formula & symmetry & system & method & remark & result & experiment \\
\hline
KN$_{3}$ & R$\bar{3}$m & - & r2SCAN meta-GGA & - & volume 20.3 Å³/atom & KN3 (I4/mcm): volume 16.62 Å³/atom (diffraction) \\
cubic BaSi$_{2}$ & - & - & SG4 & without LO-TO splitting & highest zone-center phonon 378 cm-1 & BaSi2 (orthorhombic, Pnma): highest zone-centre phonon 486 cm⁻¹ (film, Raman microscopy) \\
ZrTiAs & I4/mmm & at 5 GPa & PBEsol+SOC & - & density of states within about 0.2 eV of the Fermi level 0.534 states/eV per atom & - \\
K$_{2}$CaIBr$_{3}$ & Cm & - & evGW@r2SCAN & - & calculated band gap 6.66 eV & - \\